{"compound": "FeSi", "space_group": "P213", "system": "on the lattice of RuSi", "method": "MACE-MPA-0 (machine-learned potential)", "bulk modulus B [GPa]": 39, "experiment": "unstrained FeSi (B20, P213): bulk modulus 160 GPa (powder, neutron diffraction)"}
{"compound": "WMoS4", "system": "sheet, on the lattice of WMoSe4", "method": "SCAN", "electron affinity [eV]": 4.90}
{"compound": "HfPd5", "space_group": "F-43m", "system": "under an applied pressure of 2.5 GPa", "method": "DFT (PBE)", "N(E) within ~0.2 eV of E_F [states/eV per atom]": 0.695}
{"compound": "AlN", "space_group": "F-43m", "method": "MACE-MPA-0 (machine-learned potential)", "bulk modulus B [GPa]": 206, "experiment": "AlN (4-coordinated, P63mc): bulk modulus 194 GPa"}
{"compound": "PtVGeSi", "space_group": "Pm", "system": "+1.5% biaxial strain in the (001) plane", "method": "PET-OMat-S (machine-learned potential)", "V/N [A^3/atom]": 15.5}
{"compound": "Re3Mn3Pt2", "space_group": "P-6m2", "method": "revTPSS", "remark": "doubtful: it includes the strain energy of another functional's geometry", "ΔE_f [eV atom⁻¹]": -0.14}
{"compound": "Al2AsSb", "space_group": "P-4m2", "system": "+3% biaxial strain in the (001) plane", "method": "PBEsol0", "calculated minimum vertical band gap [eV]": 1.771}
{"compound": "CaFCl", "space_group": "P6_3/mmc", "system": "(11-20) plane strained biaxially by +2%, remaining dimensions unchanged", "method": "DFT (PBE)", "remark": "without LO-TO splitting", "highest Γ-point phonon frequency [cm^-1]": 298}
{"compound": "NaCl-type TlI", "system": "(001)-plane biaxial strain: -0.5%", "method": "HSE06@PBE", "calculated minimum vertical band gap [eV]": 2.692, "experiment": "unstrained TlI (Cmcm): band gap 2.79 eV"}
{"compound": "Ge3Sc2Se3Te3", "space_group": "C2/m", "system": "-0.8% uniaxial strain along [001]", "method": "DFT (PBE)", "strain energy [meV per atom]": 0.346, "uniaxial stress σ (positive in tension) [GPa]": -0.528}
{"compound": "WMoTe4", "space_group": "P-6m2", "method": "DFT-LDA", "remark": "doubtful", "hole effective mass (harmonic mean over directions) [m₀]": 0.545}
{"compound": "Pb2HfTaO6", "space_group": "Fm-3m", "method": "DFT (PBE)", "D(E_F) [states/eV per atom]": 0.460}